{"formula": "Sc2Se3 (scandium(III) selenide)", "sg": "No. 167", "xc": "r2SCAN", "remark": "without LO-TO splitting", "highest zone-center phonon [cm-1]": 294}
{"formula": "AuSCl", "sg": "No. 2", "xc": "r2SCAN+D3(BJ)", "remark": "without LO-TO splitting", "highest zone-center phonon [cm-1]": 445}
{"formula": "TlBiCl6", "sg": "No. 149", "case": "fixed InBiCl6 cell", "xc": "HSE06+D3", "remark": "without LO-TO splitting", "highest zone-center phonon [cm-1]": 256}
{"formula": "KCaSb", "sg": "P4/nmm", "xc": "PBEsol", "remark": "without LO-TO splitting", "highest zone-center phonon [cm-1]": 204}
{"formula": "Cs2TeI4", "sg": "No. 139", "xc": "HSE06", "remark": "without LO-TO splitting", "highest zone-center phonon [cm-1]": 126}
{"formula": "BS (boron monosulfide)", "sg": "No. 42", "xc": "SevenNet-l3i5+D3(BJ) (machine-learned potential)", "remark": "without LO-TO splitting", "highest zone-center phonon [cm-1]": 1030, "measured": "BS (rhombohedral, gamma-GaS type, R-3m): highest zone-centre phonon 1047 cm⁻¹ (powder, 300 K, Raman spectroscopy)"}
{"formula": "Ta2MoIr", "sg": "No. 123", "xc": "BEEF-vdW", "remark": "doubtful: differences from other cells or methods may come from unequal k-meshes, smearings or other settings; without LO-TO splitting", "highest zone-center phonon [cm-1]": 231}
{"formula": "HfAuAl", "sg": "No. 187", "xc": "PBEsol", "remark": "without LO-TO splitting", "highest zone-center phonon [cm-1]": 337}
{"formula": "Zn6SeSTe4", "sg": "No. 23", "xc": "PET-OMat-S+D3(BJ) (machine-learned potential)", "remark": "without LO-TO splitting", "highest zone-center phonon [cm-1]": 272}
{"formula": "Ca3Hf2PbO9", "sg": "P-3m1", "xc": "r2SCAN", "remark": "without LO-TO splitting", "highest zone-center phonon [cm-1]": 851}
{"formula": "Na2La4Ta2S11O", "sg": "P1", "case": "at 6 GPa", "xc": "r2SCAN", "remark": "without LO-TO splitting", "highest zone-center phonon [cm-1]": 637}
{"formula": "Sr2NbO4", "sg": "No. 139", "case": "+1% [110] uniaxial strain", "xc": "r2SCAN", "remark": "without LO-TO splitting", "highest zone-center phonon [cm-1]": 619}